Ba$_{2}$CrVSO$_{5}$ in #107, fixed Ba$_{2}$CrNbSO$_{5}$ cell by HSE06 hybrid DFT => calculated band gap 1.5 eV
Mg$_{2}$ZrPt$_{3}$ in #123, fixed Mg$_{2}$TaPt$_{3}$ cell by HSE06 hybrid DFT => calculated band gap 0.0 eV
Zr$_{2}$SSe$_{2}$Te in #6, uniaxial [001] strain of +1.6% by BEEF-vdW => calculated band gap 0.0 eV
scheelite lutetium orthovanadate by WC => calculated band gap 2.6 eV [observed: LuVO4 (I41/amd): band gap = 3.76 eV (optical absorption)]